Calculated properties

With GGA-PBEsol, we obtain for LaNa2S3TeY [Pm] a mean electron mass of 0.52 electron masses.
With HSE12s, we obtain for the (110) facet of CoFe [Pm-3m] (5.9 Å film) a computed band gap of 0.00 eV. In experiments on bulk CoFe (phase not stated), the band gap is 0 eV (metallic, no gap).
Calculations on the (110) surface of Mg3ZrAu2 [Pmc21] (12.1 Å film) with mBEEF yield a density of states within about 0.2 eV of the Fermi level of 0.522 states/eV per atom.
With N12-SX, we obtain for the (0001) facet of cesium nonachlorodibismuthate [P321] (9.4 Å film) a computed band gap of 4.17 eV. As measured, bulk Cs3Bi2Cl9 (Pnma) has an optical gap of 3.28 eV (spectroscopic ellipsometry).
With r2SCAN+SOC, we obtain for the (001) surface of SrZnGa2 [Cmcm] (6.7 Å film) a work function of 2.50 eV.
With HSE, we obtain for La substituting for Ba (13-fold site) in Ba5GaSi2 [Fmmm] (1 in 20) a density of states within about 0.4 eV of the Fermi level of 0.631 states/eV per atom.
Calculations on FeRuCo4Ga8 [P4/mmm] with PET-OMat-S (machine-learned potential) yield an energy of formation of -0.22 eV per atom.
With r2SCAN+SOC, we obtain for Se_S (site 1 of 2) in Nb2S [C2/m] (1 in 12) a density of states within about 0.4 eV of the Fermi level of 0.539 states/eV per atom.